DFT results

[PBE+U] KNiHfF7 (space group Cmcm): lattice constant a = 6.525 Å, lattice constant b = 11.08 Å, lattice constant c = 8.026 Å
[HSE03] wurtzite MgTe (space group P63mc): theoretical band gap = 3.09 eV [experiment: band gap 3.49 eV (β, wurtzite, direct)]
[GGA-PBE] CaCu5-type YCo5, under biaxial strain of +1.5% in the (0001) plane: magnetic moment = 1.18 μB/atom [experiment: unstrained YCo5 (P6/mmm): saturation moment per atom 1.333 μB (4 K, saturation magnetisation)]
[GGA-PBEsol] Sr2HfSnO6 (space group P4/mmm), at 5 gigapascals: volume = 13.2 Å³/atom
[CHGNet 0.3.0 (machine-learned potential)] WTiO4 (space group Cmmm) (remark: doubtful: it relaxed to a cell whose proportions differ from the given one's by over 8%; without LO-TO splitting): highest zone-center phonon = 494 cm-1
[GGA-PBE] WS3 (space group P4/ncc): volume = 27.8 Å³/atom
[RPBE] CoMn (space group Pm-3m): volume = 11.9 Å³/atom
[r²SCAN] trigonal Te, +2.4% [1-100] uniaxial strain: volume = 36.6 Å³/atom [experiment: unstrained Te (P3121): volume 33.99 Å³/atom (diffraction)]
[revPBE] Sc3W3Sb2 (space group Amm2), at 2 gigapascals: density of states within about 0.2 eV of the Fermi level = 0.824 states/eV per atom
[TPSS] YBO3 (space group Pm-3m): formation energy = -2.41 eV/atom
[r²SCAN] ordered Ge0.3Si0.7 (space group Imm2), at 6 gigapascals: theoretical band gap = 0.53 eV [experiment: Ge0.3Si0.7 (alloy, amorphous): optical gap 1.5 eV (film, hydrogenated amorphous alloy)]
[DFT-LDA] TaMoSe3Te (space group P3m1) (remark: doubtful: it includes the strain energy of another functional's geometry): formation energy = -0.60 eV/atom
[SevenNet-l3i5 (machine-learned potential)] Cd2TiMnO6 (space group P4/mmm) (remark: without LO-TO splitting): highest zone-center phonon = 668 cm-1
[r²SCAN] Ga2Al3BAs6 (space group P3m1): volume = 21.5 Å³/atom
[GGA-PBEsol] PdPtCo2O4 (space group C2/m), under biaxial strain of +1.5% in the (100) plane: volume = 10.3 Å³/atom
[MACE-MPA-0 (machine-learned potential)] TlTaO4 (space group Cmc21), -1.6% biaxial strain in the (001) plane: volume = 14.2 Å³/atom
[HSEsol] BiSbSe2Te (space group R3m): theoretical smallest direct gap = 0.638 eV [experiment: BiSbSe2Te (tetradymite solid solution, R-3m): band gap 0.3 eV (77 K, scanning tunneling spectroscopy)]
[GGA-PBE] CdF2 (space group P42/mnm), under biaxial strain of +1.2% in the (001) plane: electron effective mass = 0.43 m_e [experiment: unstrained CdF2 (Fm-3m): electron mass 0.4 m_e]
[PET-OMat-S (machine-learned potential)] BiVSe4 (space group P21/m), P21 starting geometry: formation energy = -0.38 eV/atom
[optB88-vdW] PbHfO3 (space group P4mm): lowest optical phonon at the zone centre (negative if imaginary) = -48.16 cm⁻¹
[GFN1-xTB (tight binding)] ordered InP0.5As0.5 (space group Pm), 56% unlike-species pairs, Pm ordering: volume = 27.3 Å³/atom
[rev-vdW-DF2] Ge3BiGaTe6 (space group R3m), under biaxial strain of +1.2% in the (0001) plane: lattice constant a = 4.246 Å, lattice constant c = 61.51 Å, density = 6.548 g/cm³, mean distance to the nearest neighbour = 2.908 Å, shortest distance from Ge to its first shell of neighbours = 2.838 Å, longest distance from Ge to its first shell of neighbours = 3.175 Å
[GGA-PBEsol] T2-V5B2Si, under biaxial strain of +1.6% in the (100) plane: volume = 11.2 Å³/atom [experiment: unstrained V5B2Si (I4/mcm): volume 11.38 Å³/atom (diffraction)]
[GW (G0W0@PBE)] AlBN2 (space group R3m), at 2.5 GPa: theoretical band gap = 4.57 eV